Computed values

- In2NpBr4Cl2 (C2/m, #12): r2SCAN+U calculated minimum vertical gap between the valence and conduction bands 1.62 eV, calculated band gap with SOC 1.58 eV
- Sc5MoN6 (C2/m, #12): hybrid DFT (HSE06) calculated minimum vertical gap between the valence and conduction bands 0.65 eV
- Ag2PtF8 (C2/m, #12): hybrid DFT (HSE06) calculated minimum vertical gap between the valence and conduction bands 2.18 eV, calculated band gap with SOC 1.90 eV
- calcium niobium oxynitride (Pmc21, #26): hybrid DFT (HSE06) calculated minimum vertical gap between the valence and conduction bands 2.98 eV, calculated band gap with SOC 2.76 eV [lab value: CaNbO2N (alloy, Pnma): band gap 2.0 eV]
- GaAl3O6 (R-3): hybrid DFT (HSE06) calculated minimum vertical gap between the valence and conduction bands 6.93 eV, calculated band gap with SOC 6.88 eV [lab value: GaAl3O6 (alloy, R-3c): band gap 7.88 eV (film, XPS energy-loss onset)]
- Cs3CdIn3Br8 (R-3m, #166): r2SCAN+rVV10 calculated minimum vertical gap between the valence and conduction bands 2.82 eV
- Rb2MgH4 (Pnma): DFT (r2SCAN) calculated minimum vertical gap between the valence and conduction bands 4.46 eV
- C24H20Cl2CuN4O4 (P-1, #2): hybrid DFT (HSE06) calculated minimum vertical gap between the valence and conduction bands 3.10 eV